First-principles data

DFT (PBEsol) gives BaPbF6 (R-3m) an atomic volume of 16 Å³ per atom. When BaPbF6 (R-3m) is measured, the volume is 15.08 Å³/atom (diffraction). r2SCAN meta-GGA predicts that ThCr2Si2-type SrCo2Si2 has a c-axis resistivity scaling figure of merit (ρ_0λ) of 17.36 10⁻¹⁶ Ω m². SCAN predicts that La4GeP (P4/mmm) has an average DOS within approximately ±0.2 eV of the Fermi level of 0.701 states/eV per atom. r2SCAN meta-GGA predicts that beta-Ga2O3 (-1.5% (001) biaxial strain) has an atomic volume of 10 Å³ per atom. As measured, unstrained Ga2O3 (C2/m) has a volume of 10.44 Å³/atom (273 K, diffraction).